compound & symmetry & observed & method & volume [Å³ per atom] \\
\hline
ScZr2Sb & P42/mmc, tetragonal & - & DFT (PBEsol) & 21.4 \\
CsDyZnTe3 & Cmcm, orthorhombic & volume 35.46 Å³/atom (153 K, diffraction) & r2SCAN meta-GGA & 36.7 \\
RaMg2Pt & Cmcm, orthorhombic & - & r2SCAN+rVV10 & 27.6 \\
Sr2FeAlO6 & P4/mmm, tetragonal & - & r2SCAN meta-GGA & 10.9 \\
ZrCl & Fm-3m, cubic & ZrCl (R-3m): volume 22.37 Å³/atom (diffraction) & r2SCAN meta-GGA & 18.1 \\
δ-SrSiO3 & - & SrSiO3 (C2/c): volume 14.87 Å³/atom (293 K, diffraction) & r2SCAN+rVV10 & 13.9 \\
AgGaTeSe & I212121, orthorhombic & - & HSE06+D3 & 26.5 \\
Zr9C4O2 & C2/m, monoclinic & - & r2SCAN meta-GGA & 15.3 \\
Ca3SbN & Pm-3m, cubic & volume 22.87 Å³/atom (diffraction) & r2SCANh & 22.8 \\
TiCoSi & P-62m, hexagonal & - & r2SCAN meta-GGA & 12.8 \\
K2SiTe5 & I4/mcm & - & r2SCAN meta-GGA & 34.8 \\
Sr3Nb2O8 & R-3m, rhombohedral & - & r2SCAN meta-GGA & 15.7 \\
Mn2O(BO3) & P21/c, monoclinic & - & r2SCAN+U & 10.3 \\
Ba3Zn2P4 & C2/m, monoclinic & - & HSE06 hybrid DFT & 25.9 \\
OsCd3In8Sn4As16 & I-4m2, tetragonal & - & r2SCAN+rVV10 & 27.7 \\
Y8Si11 & Imm2, orthorhombic & - & r2SCAN meta-GGA & 20.5 \\
Cd2SiS4 & I-42m & - & r2SCAN+rVV10 & 24.2 \\
AcNiIn & C2/m, monoclinic & - & r2SCAN meta-GGA & 25.0 \\
HfZrCuSi4 & Cmcm & - & r2SCAN meta-GGA & 15.7 \\
RhZn8Si7Sb16 & I-4, tetragonal & - & DFT (PBEsol) & 26.9 \\
Ba3MgTa2O9 & P-3m1 & volume 13.65 Å³/atom (diffraction) & r2SCAN+rVV10 & 13.6 \\
Nb5As4 & I4/m, tetragonal & - & r2SCAN meta-GGA & 18.9 \\
Zn7Mo6O24 & P-1, triclinic & - & r2SCAN+U & 13.8 \\
CaGdO2 & R-3m, rhombohedral & - & r2SCAN meta-GGA & 14.1 \\